Calculated properties

Crystal & Space group & Case & experimental value & Method & Remark & Calculated band gap [eV] \\
\hline
MgZn5S4Te2 & P3m1, trigonal & - & - & DFT-LDA & doubtful: the gap is so narrow that the bands may be crossed or inverted & 0.05 \\
Gd2S3-type Sc2O3 & Pnma & - & Sc2O3 (cubic, Ia-3): band gap = 6.0 eV & HISS & - & 4.79 \\
CsAuZnTe2 & Cmme, orthorhombic & - & - & DD-r2SCANH & - & 2.62 \\
BaCo2As2 & Fmmm & - & BaCo2As2 (I4/mmm): band gap = 0 eV (metallic, no gap) & HSE06 hybrid DFT & - & 0.00 \\
ordered HfTe0.25Se0.75 & I4mm, tetragonal & - & - & rev-vdW-DF2 & - & 0.00 \\
CdSnO3 & Pnma & - & band gap = 3.0 eV (powder) & PBEsol+SOC & - & 0.87 \\
HfSnSe2Te2 & C2/m, monoclinic & - & - & HSE12+SOC & - & 0.00 \\
La5Si2O12 & C2/m & - & - & optB88-vdW & - & 0.00 \\
In4Ga3P7 & R3m & - & - & HSE06 hybrid DFT & - & 1.50 \\
Zn4Se2STe & Pm & - & - & HSE06 hybrid DFT & - & 1.68 \\
Sc6CuAuIn4 & I4/mmm & +1.5% biaxial strain in the (001) plane & - & HSE06 hybrid DFT & - & 0.00 \\
Na2GeBr4 & Cmmm, orthorhombic & - & - & HSE06 hybrid DFT & - & 3.57 \\